With GGA-PBE, we obtain for HFeSe2 (Pnnm) (-2% biaxial strain in the (001) plane) a largest spin moment on one atom of 0.786 μB, an energy relative to the unstrained cell of 6.792 meV/atom and a mean in-plane stress, positive in tension of -4.072 GPa.
Calculations on WReS4 (P-6m2, #187) with GGA-PBEsol yield a density of states within about 0.2 eV of the Fermi level of 0.609 states/eV per atom and a largest spin moment on one atom of 0.000 μB.
Calculations on TiV2NbSi8 (Pmm2, #25) (-1% isotropic strain within the (001) plane) with r²SCAN yield a lattice constant a of 3.428 Å, a lattice constant b of 3.520 Å, a lattice constant c of 13.50 Å, a density of 4.764 g/cm³, a mean distance to the nearest neighbour of 2.458 Å and a shortest distance from Si to its first shell of neighbours of 2.370 Å.
Calculations on AgPO3 (silver(I) metaphosphate) (Fd-3m, #227) with r²SCAN yield a computed band gap of 1.3 eV.
With PET-OMAD-S (machine-learned potential), we obtain for wurtzite gallium mononitride (uniaxial [1-100] strain of -2.4%) (remark: without LO-TO splitting) a highest zone-center phonon of 677 cm⁻¹. In the lab, unstrained GaN (P63mc) shows a highest zone-centre phonon of 692 cm⁻¹ (300 K, inelastic x-ray scattering).
With r²SCAN, we obtain for TiGeSi2O8 (Immm, #71) a hole mass (harmonic mean over directions) of 1.468 m_e.
Calculations on TiGeC2 (P63mc, #186) (at the lattice parameters of TiSiC2) with PW91 yield a computed band gap of 1.2 eV.
With rSCAN, we obtain for a sheet of MoWS4 an electron affinity of 4.2 eV.
Calculations on a 2D slab of In4AlGaSe6 with HSE06@PBE (remark: doubtful) yield an electron affinity of 3.9 eV.
Calculations on CdGeAs2 (cadmium germanium diarsenide) (Aem2, #39) with PET-MAD-S 1.6 (machine-learned potential) yield a formation energy of -0.1 eV per atom. Measurements on CdGeAs2 (I-42d) find a formation enthalpy of -64.8 kJ/mol.
Calculations on Sc4AlInN6 (C2/m, #12) (uniaxial [010] strain of +0.5%) with PET-OMAD-S (machine-learned potential) yield a volume of 11 Å³ per atom.
Calculations on Ca2Sb (I4/mmm, #139) with GGA-PBE (remark: doubtful) yield an elastic constant C44 of 23.52 GPa, a Poisson's ratio (Hill average) of 0.205, a longitudinal speed of sound in a polycrystal of 4.437 km/s, a transverse speed of sound in a polycrystal of 2.704 km/s and an elastic Debye temperature of 280.1 K.
With GGA-PBE, we obtain for ordered Si0.5Ge0.5S2 (P21, #4) a volume of 25 Å³ per atom.
With GGA-PBE, we obtain for LaBiAl2O6 (R32) (-4.5% biaxial strain in the (0001) plane) a volume of 10 Å³ per atom.
With GGA-PBEsol, we obtain for BaMnSb2 (I4/mmm, #139) (uniaxial [001] strain of -0.75%) a magnetic moment of 0.0 μB per atom.
With r²SCAN, we obtain for Ti3WGe8 (Amm2) a density of 7.747 g/cm³, a mean distance to the nearest neighbour of 2.581 Å, a lattice constant a of 7.204 Å, a lattice constant b of 3.633 Å, a lattice constant c of 14.88 Å and a mean distance from the Ge site to its 12 nearest neighbours of 2.920 Å.
With WC, we obtain for a sheet of WSeTe (-1.2% biaxial strain in its plane) an ionization energy of 4.7 eV.
With GGA-PBEsol, we obtain for Hf3NbO8 (Pm-3m) (at 3 GPa) (remark: doubtful: the average over energy may be far from the value at the Fermi level itself, and can even change the other way) a density of states within about 0.4 eV of the Fermi level of 0.325 states/eV per atom.
With GGA-PBE, we obtain for LaSc3N4 (Cmmm, #65) (chemically ordered, Cmmm) a volume of 13 Å³ per atom.
With SCAN, we obtain for β-Mn2V2O7 (C2/m) a largest spin moment on one atom of 4.346 μB. Experiment gives Mn2V2O7 (alpha, triclinic, P-1) an ordered moment of 5.19 μB (single crystal, for Mn, 4 K, single-crystal neutron diffraction refinement).
Calculations on SnCdS2 (P-6m2) with rev-vdW-DF2 yield a density of 3.971 g/cm³, a mean distance to the nearest neighbour of 2.565 Å, a lattice constant a of 4.101 Å, a lattice constant c of 16.95 Å and a mean distance from the Cd site to its 3 nearest neighbours of 2.434 Å.
Calculations on Ge2Si (C2/m, #12) (+1% isotropic strain within the (010) plane) with GGA-PBEsol yield an energy relative to the unstrained cell of 2.378 meV/atom and a mean in-plane stress, positive in tension of 1.724 GPa.
With MACE-MPA-0 (machine-learned potential), we obtain for CdZn6O7 (Imm2, #44) a volume of 13 Å³ per atom.
Calculations on AlInMnNi (P4/mmm, #123) with GGA-PBEsol yield a volume of 14 Å³ per atom.